Computed values

* Ca2Zn3SSe4 [R3m, #160]: LDA+U directionally averaged hole effective mass (harmonic mean) 0.485 m0
* TiCuAl4 [Amm2, #38]: HISS electronic DOS in a window of about ±0.2 eV centered on the Fermi energy 0.203 states/eV per atom
* In3Al5P6Sb2 [R3m, #160]: PET-MAD-S 1.6 (machine-learned potential) volume per atom 24.4 Å³ per atom
* MgPd5Al4 [P4/mmm]: HISS calculated VBM–CBM gap 0.00 eV
* Ta2NiAl3 [R-3m]: HSE06 volume per atom 14.6 Å³ per atom
* Nb2CrMn [Fm-3m, #225], at the lattice parameters of Nb2CrRu: r2SCAN-L electronic DOS in a window of about ±0.2 eV centered on the Fermi energy 0.640 states/eV per atom, spin polarization near the Fermi level -43.28 %, highest spin moment of any atom 0.696 μB
* RhCu5 [Cmmm], +1.8% shear strain between [100] and [001]: LDA electronic DOS in a window of about ±0.2 eV centered on the Fermi energy 0.472 states/eV per atom
* wolframite-type nickel molybdate, uniaxial strain ε = +2.4% along [100]: HSE06 (remark: not the ground state) longest O–neighbour distance in the first coordination sphere 2.154 Å, average transverse strain -0.720 %
* YPt3P [I4mm, #107]: r²SCAN ρλ along the c-axis 20.68 10⁻¹⁶ Ω m²
* gallium niobate (GaNbO4) [I-4, #82]: PBEsol (remark: doubtful) vL (polycrystal) 5.633 km/s
* BiGaSeO6 [P312, #149]: PBEsol enthalpy of formation -1.21 eV/atom
* FeCo2Sn4 [I4/mmm, #139]: MACE-MPA-0 (machine-learned potential) enthalpy of formation 0.18 eV/atom
* CeFeGe3 [I4mm, #107], uniaxial strain ε = -1% along [001]: PBEsol volume per atom 17.5 Å³ per atom
* BaRhSnGe2 [I4mm, #107]: HSE06 calculated VBM–CBM gap 0.00 eV
* α-quartz GeO2 [P3121], -1.5% biaxial strain in the (0001) plane: r2SCAN+D3(BJ) static dielectric constant 6.1; vs expt.: unstrained GeO2 (P42/mnm): static permittivity = 14.5 (single crystal, in the basal plane, infrared reflectance)
* vanadium diphosphide (VP2) [C2/m, #12]: LDA volume per atom 13.0 Å³ per atom
* Hg2Zn3S2Te3 [R3m, #160]: optB88-vdW volume per atom 27.6 Å³ per atom
* Zn2Mg2SeTe3 [R3m]: r²SCAN lowest zone-centre optic mode frequency (negative when imaginary) 32.25 cm-1
* Hf4CO3 [P4/mmm, #123]: HISS calculated VBM–CBM gap 0.00 eV
* SiGe2P3 [P-1, #2]: HSE06+D3(BJ) maximum zone-centre vibrational frequency of the computational cell 507.8 cm-1, enthalpy of mixing ΔH_mix from the R-3m end members SiP and GeP 1.270 meV atom⁻¹
* hexagonal niobium diboride, under biaxial strain of -1.6% in the (10-10) plane: PBEsol+DMFT maximum dynamically screened moment of a d shell in the paramagnetic state 0.042 μB, largest instantaneous d-electron local moment 1.676 μB, QP mass enhancement 1.060
* Al5As2Sb3 [R-3m, #166]: PBEsol mass density 5.146 g/cm³, mean distance to the closest neighbouring atom 2.709 Å, unit-cell parameter a 3.817 Å, lattice parameter c 49.87 Å, ⟨d⟩ from the Al site to its 6 NNs 2.764 Å
* Cd3Hg2Zn3S8 [P3m1, #156], under biaxial strain of -2% in the (0001) plane: r²SCAN lowest zone-centre optic mode frequency (negative when imaginary) 15.64 cm-1
* Ge13C [I-4m2], +2% biaxial strain in the (001) plane: r²SCAN lowest zone-centre optic mode frequency (negative when imaginary) 52.06 cm-1